First-principles data

When MnFe2 (P-3m1) is calculated with r2SCAN meta-GGA (remark: doubtful: it includes the strain energy of another functional's geometry), the formation energy is 0.24 eV per atom.
We ran r2SCAN+D3(BJ) on an isolated sheet of BiSbSTe2 (R3m) (1-layer-thick film) (remark: doubtful: it includes the strain energy of another functional's geometry) and found that its formation energy is -0.15 eV per atom.
When Cd4S3Te (Pmm2) is calculated with DFT (PBE), the formation energy is -0.57 eV per atom.
When Ga6AsP2Sb3 (P31m) is calculated with MACE-MPA-0 (machine-learned potential), the formation energy is -0.23 eV per atom.
We ran DFT (PBEsol) on PdPt3Ge2Si2 (Pm) and found that its formation energy is -0.60 eV per atom.
When ordered Ba0.25Sr0.75Cl2 (Pm-3m) is calculated with DFT (PBEsol), the formation energy is -2.57 eV per atom.
We ran PBE+D4 on AgCuAl2O4 (P-6m2) (remark: doubtful: it includes the strain energy of another functional's geometry) and found that its formation energy is -2.10 eV per atom.
When TiNbO4 (Cm) is calculated with r2SCAN+rVV10 (remark: doubtful: it includes the strain energy of another functional's geometry), the formation energy is -3.09 eV per atom.
When Ta3Nb (Cmmm) is calculated with PET-OMAD-S (machine-learned potential), the formation energy is 0.00 eV per atom.
We ran DFT (PBE) on B27 TiSi (remark: doubtful: it includes the strain energy of another functional's geometry) and found that its formation energy is -0.77 eV per atom. When it is measured, the formation enthalpy is -143 kJ/mol (mass spectrometry).
When Li16TaNbP8O (R3) is calculated with DFT (PBEsol), the formation energy is -0.82 eV per atom.
We ran vdW-DF-cx on Cu2In2HfSnO8 (Imm2) (remark: doubtful: it includes the strain energy of another functional's geometry) and found that its formation energy is -1.66 eV per atom.